DFT results

According to DFT-r2SCAN, NiAs-type SnIr(11-20) surface (space group P63/mmc) has a surface energy σ of 1.59 J m-2.
According to Meep, on r2SCAN with the gap of HSE06, GaCrSe3 (space group Pnma) has a WGP extinction ratio at 365 nm of 16.4 dB and a wire-grid transmission for the passed polarisation at 365 nm of 73 %.
At the DFT-r2SCAN level, Zn2Ta(20-23) surface (space group P63/mmc) shows a surface energy σ of 2.37 J m-2.
At the DFT-r2SCAN level, Ga3ZnLa (space group I4mm) (spin-orbit: if heavy) shows a minimum over directions of the phonon-limited resistivity ρ at room temperature (r2SCAN, with SOC correction if any) of 18.46 uOhm cm, a resistivity anisotropy ρ_max/ρ_min (r2SCAN, with any spin-orbit correction) of 2.78, a ρph(77 K) from Ziman's resistivity formula of 4.58 uOhm cm, a temperature coefficient of the phonon-limited resistivity at room temperature (r2SCAN, with any spin-orbit correction) of 0.349 % per K, a τ_Drude (300 K, r2SCAN, SOC-corrected where applicable) of 12.0 fs and an unscreened plasma frequency (r2SCAN, spin-orbit corrected where applicable) of 4.16 eV.
According to Boltzmann equation in r2SCAN+rVV10, ordered Ga0.2Al0.8Sb (space group I-4) (temperature: 300) has a direction-averaged lattice contribution to the thermal conductivity at room temperature from Boltzmann transport theory at the r2SCAN level of 39.95 W/m·K, a lowest directional κL at room temperature (r2SCAN, phonon BTE) of 38.66 W/m·K, an anisotropy factor κ_lat(max)/κ_lat(min) at room temperature from the BTE with the r2SCAN meta-GGA of 1.05, an average phonon linewidth-to-frequency ratio at room temperature from the Boltzmann transport equation with r2SCAN of 0.37 % and a coherence fraction κC/(κP + κC) at room temperature from r2SCAN BTE calculations of 0.23 %.
At the DFT-r2SCAN level, AlCoFe6 (space group R-3m) shows a heat of formation of -0.13 eV atom⁻¹.
According to DFT-r2SCAN, defect chalcopyrite CdGa2S4 (space group I-4) (remark: without LO-TO splitting) has a maximum zone-center phonon frequency (no LO-TO splitting) of 362 cm⁻¹. Measurements on it find a highest zone-centre phonon of 363 cm⁻¹ (single crystal, room-temperature Raman).
At the DFT-r2SCAN level, the (331) surface of Fe5Ir (space group Cmmm) shows an E_vac − EF of 4.22 eV.
According to DFT-r2SCAN, NbCa2O4 (space group Pbam) has a wavenumber of the softest optical mode at Γ across the two spin configurations of 103 cm⁻¹ and a zone-center phonon frequency shift due to spin-phonon coupling of 35 cm⁻¹.
According to Boltzmann equation in r2SCAN, with Ga's mass set to 27, GaSiO3 (space group P-31m) (temperature: 600, mass of: Ga, mass: 27.0) has a relative coherence contribution to the lattice thermal conductivity at 600 K (BTE, r2SCAN, one element's mass changed) of 3.31 %, a Γ_4ph/Γ_total of heat-carrying phonons at 600 K (r2SCAN, BTE, mass of one element changed) of 4.5 %, a phonon mean free path at 50% cumulative lattice thermal conductivity at 600 K (BTE, r2SCAN, one element's mass changed) of 66.6 nm, a lattice thermal conductivity along the a axis at 600 K from the Boltzmann transport equation in r2SCAN with the atomic mass of one element changed of 29.93 W/m·K, a b-axis lattice thermal conductivity at 600 K (BTE, r2SCAN) with the atomic mass of one element changed of 29.93 W/m·K and a lattice thermal conductivity along the c axis at 600 K (BTE, r2SCAN, one element's mass modified) of 13.14 W/m·K.
According to derived from AMSET without the carriers' screening of phonons (r2SCAN's bands fitted to HSE06's, with spin-orbit coupling), and from the phonons' Boltzmann equation (r2SCAN), Sn3Rh2S3 (space group R-3) has a figure of merit zT at 600 K and optimal hole doping, with κl scaled from its 300 K value of 0.119.
According to Boltzmann equation in the hybrid HSE06, with Ag's mass set to 25, AgNdO2 (space group R-3m) (temperature: 300, mass of: Ag, mass: 25.0) has an average κL at room temperature (HSE06 BTE, one element's mass modified) of 17.99 W/m·K, a largest principal value of the HSE06 BTE lattice thermal conductivity tensor at room temperature after mass substitution on one element of 18.70 W/m·K, a lowest directional κL at room temperature from the HSE06 phonon Boltzmann transport equation with one element's mass modified of 17.63 W/m·K, a phonon thermal conductivity anisotropy (highest/lowest direction) at room temperature from the Boltzmann equation in HSE06, with mass substitution on one element of 1.06, a directionally averaged lattice thermal conductivity of the isotopically pure crystal at room temperature from the Boltzmann transport equation using HSE06, with an altered atomic mass for one element of 18.36 W/m·K and a mean frequency-normalised phonon broadening at room temperature from HSE06 Boltzmann transport with one element's atomic mass artificially changed of 1.93 %.
At the DFT-r2SCAN level, body-centered cubic Ta shows a mean interband contribution to Im ε between 800 and 2500 nm of 5.1, a volume-normalized absorption cross-section of a small spherical particle in water, averaged over λ = 700–1350 nm of 3.6 μm² per μm³ and a volume-normalized absorption cross-section of a small spherical particle in water, averaged over λ = 400–700 nm of 19.5 μm² per μm³.
At the r2SCANh level, HfCaN2 (space group R-3m) shows a heat of formation of -1.82 eV atom⁻¹.
According to DFT-PBEsol, Al2CaGe2 (space group P-3m1) has a modulus of rigidity (G) of 40 GPa and a modulus of elasticity of 98 GPa.
At the Meep, on r2SCAN level, SrRhCd2 (space group Cmcm) shows a wire-grid ER (365 nm) of 17.2 dB and a wire-grid pass-axis transmission (365 nm) of 62 %.
At the QSGW with the vertex level, AlYCO (space group P63mc) shows a quasiparticle band gap from QSGW including vertex corrections of 2.76 eV and a minimum direct band gap from QSGW with vertex corrections of 3.66 eV.
At the r2SCAN+rVV10 level, Th3BaAs4 (space group P63/mmc) shows a ρ of 8.10 g/cc, a decomposition energy ΔEd (compound minus competing phases) of 7 meV atom⁻¹, a cohesive energy (E_coh) of 5.76 eV atom⁻¹ and a N(EF) of 0.37 per eV per atom.
At the r2SCAN+rVV10 level, VNiTe2 (space group Pmna) shows a modulus of rigidity (G) of 18 GPa and a modulus of elasticity of 46 GPa.
At the r2SCAN+rVV10 level, YAs3S6(11-20) surface (space group R-3) shows a surface energy σ of 0.15 J m-2.
At the r2SCAN+rVV10 level, kochkarite (Bi4PbTe7) shows an aa component of the lattice thermal conductivity tensor at room temperature (BTE with r2SCAN force constants) of 1.54 W/m·K, a r2SCAN lattice thermal conductivity κL in the b direction at room temperature from the phonon Boltzmann equation of 1.54 W/m·K, a lattice thermal conductivity κL in the c direction at room temperature from the phonon BTE with the r2SCAN functional of 0.53 W/m·K, a Λ at κ_cum/κL = 0.5 (r2SCAN phonon BTE, 300 K) of 19.7 nm, a r2SCAN-BTE orientationally averaged lattice thermal conductivity at room temperature in the isotopically pure limit of 1.21 W/m·K and a Γ_4ph/Γ_total of heat-carrying phonons at room temperature (r2SCAN, BTE) of 8.8 %. In experiments on it, the thermal conductivity is 1.71 W/(m K) (in the basal plane, 295 K, less the electrons' part, phonon part of the measured thermal conductivity) and the thermal conductivity is 0.52 W/(m K) (along c, 295 K, less the electrons' part, phonon part of the measured thermal conductivity).
According to r2SCAN+U, usovite-type V2CuCaBa2F14 (remark: the magnetic order is undecided) has a site magnetic moment (max.) of 1.50 Bohr magnetons, a spontaneous magnetization of 0.13 T and a ferromagnetic stabilization energy relative to the lowest competing magnetic order of -20 meV per magnetic atom.
According to DFT-HSE06, Ta4Ba5O15 (space group P-3m1) has a calculated direct band gap of 4.67 eV, a calculated Eg (with SOC) of 4.54 eV, a ρ of 7.96 g/cc and a decomposition energy ΔEd (compound minus competing phases) of -22 meV atom⁻¹. When it is measured, the optical gap is 3.97 eV (hexagonal layered perovskite, powder, 298 K, UV-vis diffuse reflectance).
At the r2SCAN0 level, ZnAl2O4 spinel (space group Fd-3m) shows a heat of formation of -2.98 eV atom⁻¹. Experimentally, it has a formation enthalpy of -493.6 kcal/mol (gahnite, 298 K).